crystal & space group & case & measured & functional & remark & maximum zone-center phonon frequency (no LO-TO splitting) [1/cm] \\
\hline
Cu$_2$GeS$_3$ & Imm2, no. 44 & - & - & HSE06 & without LO-TO splitting & 423 \\
CaHgNi$_4$ & F$\bar{4}$3m, no. 216 & - & - & r2SCAN & doubtful: the cells may be in different spin or electronic states, so their differences needn't come from the stated change; without LO-TO splitting & 274 \\
Au$_3$VSe$_4$ & P$\bar{4}$3m, no. 215 & (110) biaxial strain, ε = -0.75% & - & r2SCAN & without LO-TO splitting & 285 \\
FrCsPb$_2$F$_6$ & Fm$\bar{3}$m, no. 225 & - & - & HSE06 & without LO-TO splitting & 413 \\
Rb2LaScS4 & P-3m1 & - & - & PET-MAD-S 1.6 (machine-learned potential) & without LO-TO splitting & 325 \\
CuPt$_4$ & I4/m, no. 87 & (001) biaxial strain, ε = +0.8% & - & HSE06 & without LO-TO splitting & 185 \\
Mo$_4$IrPt$_3$ & Amm2, no. 38 & - & - & PBEsol & without LO-TO splitting & 265 \\
ZrSe$_3$ & P2$_1$/m, no. 11 & uniaxial [010] strain of +2% & unstrained ZrSe3 (ZrSe3 type, P21/m): highest zone-centre phonon = 302 cm⁻¹ (Ag mode, Se-Se pair stretch, Raman) & HSE06+D3(BJ) & without LO-TO splitting & 310 \\
HfTiAg$_4$Al$_2$ & P$\bar{6}$m2, no. 187 & - & - & PBEsol & without LO-TO splitting & 300 \\
AcBr$_2$I & Cmcm, no. 63 & - & - & r2SCAN & without LO-TO splitting & 145 \\
InBiO4 & P2/c & +3% biaxial strain in the (001) plane & - & SOGGA11 & without LO-TO splitting & 598 \\
Mg$_2$CdTe$_3$ & Cmc2$_1$, no. 36 & - & - & r2SCAN & without LO-TO splitting & 257 \\
kesterite-type copper zinc germanium sulfide & - & +3% isotropic strain within the (110) plane & - & MACE-MPA-0+D3(BJ) (machine-learned potential) & without LO-TO splitting & 344 \\
LaY$_2$LuO$_6$ & P3m1, no. 156 & - & - & PBEsol & without LO-TO splitting & 547 \\
ZrPbPtS6 & P3m1 & on the lattice of ZrSnPtS6 & - & r2SCAN+rVV10 & without LO-TO splitting & 353 \\
B1 InN & - & uniaxial [111] strain of -1% & InN (F-43m): highest zone-centre phonon = 457 cm⁻¹ (film, Raman scattering) & LDA & without LO-TO splitting & 296 \\
CaGeF$_4$ & Amm2, no. 38 & - & - & r2SCAN & without LO-TO splitting & 389 \\
InMoO$_4$F & C2/m, no. 12 & uniaxial [001] strain of +3% & - & r2SCAN & without LO-TO splitting & 993 \\
wurtzite ZnTe & P6$_3$mc, no. 186 & shear strain of +3.38% between the [0001] and [1$\bar{1}$00] directions & unstrained ZnTe (zinc blende, F-43m): highest zone-centre phonon = 177 cm⁻¹ (single crystal, 300 K, off-resonance Raman) & PBEsol & without LO-TO splitting & 184 \\
Cd$_4$Hg$_2$S$_4$TeSe & P1, no. 1 & - & - & PBEsol & without LO-TO splitting & 283 \\
La$_4$Ti$_3$O$_{12}$ & R$\bar{3}$, no. 148 & under biaxial strain of +2.25% in the (0001) plane, other dimensions fixed & - & r2SCAN & without LO-TO splitting & 709 \\
1T-SiTe$_2$ & - & +2% strain along [11$\bar{2}$0], no Poisson relaxation & - & optB88-vdW & without LO-TO splitting & 289 \\
A15 V$_3$Au & - & - & - & r2SCAN & without LO-TO splitting & 240 \\
Nb$_2$MoZn & P4/mmm, no. 123 & -2.25% strain along [110], no Poisson relaxation & - & r2SCAN & without LO-TO splitting & 261 \\